LDA predicts that a (110) slab of zinc-blende aluminum phosphide [F-43m] (3.8 Å slab) has an ionisation energy of 6.2 eV.
LDA predicts that a two-dimensional crystal of 2H epsilon-gallium selenide (3 ML) has an ionisation energy of 5.5 eV. Experimentally, GaSe (P-6m2) has an ionisation energy of 5.4 eV (ultraviolet photoemission in ultrahigh vacuum).
PBEsol gives a (001) slab of SnSi2O6 [C2/c] (5.1 Å slab) an ionisation energy of 6.9 eV.
PBE+D3(BJ) predicts that a (010) slab of ZnMg2O3 [C2/m] (13.6 Å slab) has an ionisation energy of 5.3 eV.